Computed values

- FeSb2O4 (space group No. 135): DFT-PBE formation energy from the elements -1.16 eV/atom
- LiV3O8 (space group No. 11): vdW-DF3-opt2 formation energy from the elements -2.48 eV/atom
- Zn3P2S8 (space group No. 118): r2SCAN-L formation energy from the elements -0.54 eV/atom
- orthorhombic perovskite TbScO3: SCAN formation energy from the elements -3.90 eV/atom
- MnGeO3 (space group No. 61): PBE+D3 (remark: D3 may have made this false) formation energy from the elements -1.59 eV/atom
- MgBr2 (space group No. 164): r2SCAN-L formation energy from the elements -1.63 eV/atom [measured: formation enthalpy = -123.7 kcal/mol (CdI2 type, 298 K)]
- Cs2SO4 (space group Pnma): optB86b-vdW formation energy from the elements -2.01 eV/atom [measured: formation enthalpy = -1443 kJ/mol, or -2.1366 eV/atom (298 K)]
- TiBr2 (space group P-3m1): r2SCAN+rVV10 formation energy from the elements -1.36 eV/atom [measured: formation enthalpy = -96.9 kcal/mol, or -1.4 eV/atom (298 K)]
- CaC2 (space group No. 139): DFT-PBEsol formation energy from the elements 0.07 eV/atom [measured: formation enthalpy = -62.7 kJ/mol (298 K)]
- K2CuNbS4 (space group No. 70): r2SCANh formation energy from the elements -1.27 eV/atom
- ottemannite Sn2S3, using the r2SCAN-rVV10 relaxed structure: RPA (remark: from white Sn) formation energy from the elements -0.55 eV/atom [measured: formation enthalpy = -263.59 kJ/mol (298 K)]
- Heusler Ni2VSn (space group No. 225): optB88-vdW formation energy from the elements -0.10 eV/atom
- A15 Zr3Au (space group No. 223): r2SCAN+D3 formation energy from the elements -0.38 eV/atom
- EuSe2 (space group No. 140): r2SCAN+rVV10 formation energy from the elements -1.59 eV/atom
- Nb3Ir (space group Pm-3n): DFT-PBE formation energy from the elements -0.43 eV/atom
- La3Si2 (space group No. 127): vdW-DF-cx formation energy from the elements -0.67 eV/atom
- Laves phase RbBi2: vdW-DF-cx formation energy from the elements -0.38 eV/atom
- chalcopyrite CdGeP2 (space group No. 122): revTPSS formation energy from the elements -0.05 eV/atom [measured: formation enthalpy = -97.2 kJ/mol]
- Rb2CuCl4 (space group No. 64): vdW-DF-cx formation energy from the elements -1.52 eV/atom
- chromite (FeCr2O4): PBE+D3 (remark: D3 may have made this false) formation energy from the elements -1.73 eV/atom [measured: formation enthalpy = -1446.4 kJ/mol (spinel, 298 K)]
- ZrS3 (space group No. 11): r2SCAN+D3 formation energy from the elements -1.44 eV/atom [measured: formation enthalpy = -619.8 kJ/mol (powder, assessed value from Chemical Thermodynamics of Zirconium)]
- Cu3CdTi4O12 (space group No. 204): PBE+D3 formation energy from the elements -2.07 eV/atom
- Rh2Si (space group No. 62): rev-vdW-DF2 formation energy from the elements -0.70 eV/atom
- post-perovskite CaPtO3: r2SCAN0 formation energy from the elements -1.80 eV/atom